Simulation summary

Compound  Space group  Case  Method  Remark  Result  experimental value
Co$_{3}$RhSb$_{12}$  R-3, rhombohedral  -  B3PW91  -  computed largest energy gap near the Fermi level 0.629 eV; computed HOMO-LUMO gap 0.629 eV  -
RbPS$_{3}$  Immm, orthorhombic  -  DFT-PBEsol  -  computed largest energy gap near the Fermi level 1.613 eV; computed HOMO-LUMO gap 1.613 eV  -
HgZn2SSe2  Cm  I substituting for Se (next to 2 Hg and 2 Zn), 1 in 12  DFT-HSE06  -  computed largest energy gap near the Fermi level 1.318 eV; computed HOMO-LUMO gap 0.000 eV  -
InGaAl2N4  P3m1  -  DFT (LDA)  -  computed largest energy gap near the Fermi level 0.999 eV; computed HOMO-LUMO gap 0.999 eV  -
KBr$_{2}$Cl  Cm, monoclinic  point defect Te$_\text{Br}$ (3-fold site), 1 in 16  DD-r2SCANH  doubtful  computed largest energy gap near the Fermi level 2.811 eV  -
Al6PAs5  C222  Zn substituting for Al (next to 3 As and 1 P), 1 in 12  DFT-HSE06  -  computed largest energy gap near the Fermi level 1.703 eV; computed HOMO-LUMO gap 0.000 eV  -
TiSn$_{2}$O$_{4}$  P4$_{2}$/mbc, tetragonal  point defect Fe$_\text{Sn}$, 1 in 8  DFT-HSE06  -  computed largest energy gap near the Fermi level 1.946 eV; computed HOMO-LUMO gap 1.946 eV; net spin magnetization integrated over the cell 4 μB; maximum local spin moment 3.399 μB  TiSn2O4 (P42/mbc): optical gap = 1.5 eV (roughly, the onset of the photovoltage, at an unstated temperature, by surface photovoltage spectroscopy, on a powder)
2H β-CuCNS  -  point defect Si$_\text{N}$, 1 in 8  DFT-r2SCAN  -  computed largest energy gap near the Fermi level 1.534 eV; computed HOMO-LUMO gap 0.000 eV  undoped CuCNS (P63mc): band gap = 3.6 eV
Cd$_{2}$K$_{2}$STe$_{2}$  C2/m, monoclinic  -  DFT (LDA)  -  computed largest energy gap near the Fermi level 1.292 eV; computed HOMO-LUMO gap 1.292 eV  -
akimotoite (magnesium metasilicate)  -  point defect Br$_\text{O}$, 16.7% Br  r2SCAN+D3(BJ)  doubtful  computed largest energy gap near the Fermi level 1.424 eV  undoped MgSiO3 (enstatite, Pbca): band gap = 8.8 eV (300 K, normal-incidence specular reflectance)
CoRb$_{2}$I$_{4}$  P2$_{1}$/m, monoclinic  neutral point defect Co$_\text{i}$, 28-atom cell  DFT-HSE06  doubtful  computed largest energy gap near the Fermi level 0.932 eV  -
GST-124  R3m, rhombohedral  -  DFT-HSE06  -  computed largest energy gap near the Fermi level 0.423 eV; computed HOMO-LUMO gap 0.423 eV  -
ZrCuI$_{6}$  C2, monoclinic  neutral point defect V$_\text{Zr}$, 32-atom cell  r2SCAN+D3(BJ)  doubtful: the moment doesn't fit the electron count, so bands are partly filled on this k-mesh  computed largest energy gap near the Fermi level 0.593 eV; computed HOMO-LUMO gap 0.000 eV  -
Al$_{3}$InPAs$_{3}$  P3m1, trigonal  neutral point defect H$_\text{i}$, 48-atom cell  DFT-PBEsol  -  computed largest energy gap near the Fermi level 0.603 eV; computed HOMO-LUMO gap 0.037 eV  -
SnBa$_{2}$Te$_{3}$  P-3m1, trigonal  -  HISS  -  computed largest energy gap near the Fermi level 2.082 eV; computed HOMO-LUMO gap 2.082 eV  -
In$_{2}$TeSe  P3m1, trigonal  -  HSE06+D3(BJ)  -  computed largest energy gap near the Fermi level 0.863 eV; computed HOMO-LUMO gap 0.863 eV  -
Li3PS4  Pmn21  I substituting for S (site 2 of 3), 1 in 16  revPBE0  doubtful  computed largest energy gap near the Fermi level 2.199 eV  -
Al$_{3}$Ga$_{2}$In$_{2}$Sb$_{7}$  Imm2, orthorhombic  neutral point defect Sb$_\text{In}$, 28-atom cell  DFT-HSE06  -  computed largest energy gap near the Fermi level 0.346 eV; computed HOMO-LUMO gap 0.346 eV  -
Cs2Li3GaO4  Ibam  Ni substituting for Li (site 2 of 2), 1 in 12  DFT-HSE06  -  computed largest energy gap near the Fermi level 2.708 eV; computed HOMO-LUMO gap 2.708 eV; net spin magnetization integrated over the cell 1 μB; maximum local spin moment 0.948 μB  -
MgAg2GeS4  Pmn21  neutral S vacancy (site 1 of 3), 32-atom cell  HISS+SOC  -  computed largest energy gap near the Fermi level 2.896 eV; computed HOMO-LUMO gap 2.896 eV  -
strontium hafnium oxide  Pnma, orthorhombic  -  MS-B86bl  -  computed largest energy gap near the Fermi level 4.483 eV; computed HOMO-LUMO gap 4.483 eV  SrHfO3 (Pnma): band gap = 6.1 eV (film, spectroscopic ellipsometry)
Mg2C3  Pnnm  O substituting for C (5-fold site), 16.7% O  DD-PBE0  -  computed largest energy gap near the Fermi level 2.035 eV; computed HOMO-LUMO gap 2.035 eV  -
MgSb$_{2}$P$_{2}$O$_{10}$  P1, triclinic  -  DFT-HSE06  -  computed largest energy gap near the Fermi level 4.109 eV; computed HOMO-LUMO gap 4.109 eV  -
InSbSe$_{3}$  -  neutral point defect V$_\text{Sb}$ in a sheet, 35-atom cell  r2SCAN+D4  -  computed largest energy gap near the Fermi level 1.256 eV; computed HOMO-LUMO gap 0.000 eV  -
KH2N  P21212  Rb substituting for K, 1 in 16  DFT-HSE06  -  computed largest energy gap near the Fermi level 3.609 eV; computed HOMO-LUMO gap 3.609 eV  -
CaMgSc4O8  R3m  Ba substituting for Ca, 1 in 4  evGW0@r2SCAN  -  computed largest energy gap near the Fermi level 6.112 eV; computed HOMO-LUMO gap 6.112 eV  -
Ta$_{2}$Zn$_{3}$O$_{8}$  C2/c, monoclinic  point defect Au$_\text{Zn}$ (site 2 of 2), 1 in 6  GW (G₀W₀@r2SCAN)  -  computed largest energy gap near the Fermi level 2.039 eV; computed HOMO-LUMO gap 2.039 eV  undoped Ta2Zn3O8 (C2/c): band gap = 4.5 eV (powder, UV-Vis diffuse reflectance)
Al$_{2}$HgSeTe$_{3}$  P1, triclinic  neutral point defect Se$_\text{Te}$ (site 1 of 3), 35-atom cell  AM05  -  computed largest energy gap near the Fermi level 1.127 eV; computed HOMO-LUMO gap 1.127 eV  -
strontium dioxide  Cmcm, orthorhombic  point defect Rb$_\text{Sr}$, 1 in 12  vdW-DF  -  computed largest energy gap near the Fermi level 2.579 eV; computed HOMO-LUMO gap 0.000 eV  -
Ca$_{4}$O$_{3}$F$_{2}$  C2/m, monoclinic  -  DFT-HSE06  -  computed largest energy gap near the Fermi level 5.646 eV; computed HOMO-LUMO gap 5.646 eV  -
magnesium diiodide  P3m1, trigonal  point defect S$_\text{I}$ (site 3 of 6), 1 in 24  HSE06+D3(BJ)  -  computed largest energy gap near the Fermi level 3.012 eV; computed HOMO-LUMO gap 1.109 eV; net spin magnetization integrated over the cell 1 μB; maximum local spin moment 0.614 μB  -
palmierite-type strontium orthovanadate  -  -  DSH  -  computed largest energy gap near the Fermi level 7.257 eV; computed HOMO-LUMO gap 7.257 eV  optical gap = 3.85 eV (rhombohedral, fundamental absorption boundary, optical absorption)